DFT results

* In8NiCuMn2 (space group #89): PBE density of states N(E) averaged over approximately E_F ± 0.4 eV 0.474 states/eV per atom, DOS spin polarization near E_F 0.61 %, largest atomic spin magnetic moment 2.855 μ_B
* face-centered cubic Pd: LDA (remark: doubtful) density of states N(E) averaged over approximately E_F ± 0.4 eV 1.697 states/eV per atom
* RhIr3O8 (space group Cmmm), +2% biaxial strain in the (001) plane, other dimensions held: LDA density of states N(E) averaged over approximately E_F ± 0.4 eV 0.495 states/eV per atom, mean biaxial stress (tension positive) 11.43 GPa
* CoBe12 (space group #139), -0.5% (001) biaxial strain: r2SCAN density of states N(E) averaged over approximately E_F ± 0.4 eV 0.155 states/eV per atom
* Co3TaZr2 (space group #8): r2SCAN (remark: doubtful) density of states N(E) averaged over approximately E_F ± 0.4 eV 0.802 states/eV per atom, DOS spin polarization near E_F -12.39 %, largest atomic spin magnetic moment 1.587 μ_B
* PtMg2 (space group #180): WC density of states N(E) averaged over approximately E_F ± 0.4 eV 0.336 states/eV per atom
* Ti3NbO8 (space group #12), -1.2% (001) biaxial strain: PBEsol (remark: doubtful) density of states N(E) averaged over approximately E_F ± 0.4 eV 0.342 states/eV per atom
* VW2NbS8 (space group Pmm2), -0.8% biaxial strain in the (010) plane: r2SCAN+D3(BJ)-ATM density of states N(E) averaged over approximately E_F ± 0.4 eV 0.175 states/eV per atom, DOS spin polarization near E_F -31.36 %, largest atomic spin magnetic moment 1.018 μ_B
* PtMn3O (space group #115), [110] axis strained by +1.6%, remaining dimensions unchanged: PBEsol density of states N(E) averaged over approximately E_F ± 0.4 eV 0.932 states/eV per atom, largest atomic spin magnetic moment 2.805 μ_B, E(ε) − E(0) 1.711 meV atom⁻¹, longitudinal stress in uniaxial tension (+) or compression (−) 3.805 GPa
* InVLu (space group #42): SCAN density of states N(E) averaged over approximately E_F ± 0.4 eV 0.519 states/eV per atom, largest atomic spin magnetic moment 2.585 μ_B
* AlB2As3 (space group #187), at 6 gigapascals: optB88-vdW density of states N(E) averaged over approximately E_F ± 0.4 eV 0.261 states/eV per atom
* Pb3AgLa5 (space group #193), +0.8% (10-10) biaxial strain: PBE density of states N(E) averaged over approximately E_F ± 0.4 eV 1.017 states/eV per atom, E(ε) − E(0) 0.904 meV atom⁻¹, mean biaxial stress (tension positive) 0.544 GPa
* Zn17Y2 (space group #166): PBEsol (remark: doubtful) density of states N(E) averaged over approximately E_F ± 0.4 eV 0.248 states/eV per atom
* Mo2Re2SSe7 (space group #156): LDA density of states N(E) averaged over approximately E_F ± 0.4 eV 0.457 states/eV per atom
* CrMo3N4 (space group #12), +1% [0001] uniaxial strain: PBEsol density of states N(E) averaged over approximately E_F ± 0.4 eV 0.546 states/eV per atom, largest atomic spin magnetic moment 0.944 μ_B, E(ε) − E(0) 1.812 meV atom⁻¹, longitudinal stress in uniaxial tension (+) or compression (−) 6.431 GPa
* FeScGe (space group #189), moments aligned ferromagnetically: r2SCAN density of states N(E) averaged over approximately E_F ± 0.4 eV 0.580 states/eV per atom, DOS spin polarization near E_F -33.25 %, largest atomic spin magnetic moment 2.832 μ_B [experiment: FeScGe (hexagonal Fe2P-type, P-62m): ordered moment = 0.53 μB (single crystal, for Fe, 4 K, single-crystal neutron diffraction)]
* Nb3HfO8 (space group #71), -1.6% (001) biaxial strain: PBEsol density of states N(E) averaged over approximately E_F ± 0.4 eV 0.488 states/eV per atom, E(ε) − E(0) 10.81 meV atom⁻¹, mean biaxial stress (tension positive) -9.449 GPa
* MgTi2S4 (space group #227), at 9 gigapascals: GFN1-xTB (tight binding) density of states N(E) averaged over approximately E_F ± 0.4 eV 1.391 states/eV per atom
* pyrite-type RuTe2, at 6 gigapascals: PBEsol+SOC density of states N(E) averaged over approximately E_F ± 0.4 eV 0.557 states/eV per atom
* Nb3AsP2 (space group Cm), Cm order with 25% unlike pairs: LAK density of states N(E) averaged over approximately E_F ± 0.4 eV 0.214 states/eV per atom
* cubic CoSe2 (space group Pa-3): PBEsol density of states N(E) averaged over approximately E_F ± 0.4 eV 0.716 states/eV per atom
* Li8WO6 (space group R-3): LDA (remark: doubtful) density of states N(E) averaged over approximately E_F ± 0.4 eV 0.438 states/eV per atom
* Mo3TaS8 (space group #44): LDA density of states N(E) averaged over approximately E_F ± 0.4 eV 0.273 states/eV per atom
* Pd6GeSi5 (space group P4mm): AM05 density of states N(E) averaged over approximately E_F ± 0.4 eV 0.250 states/eV per atom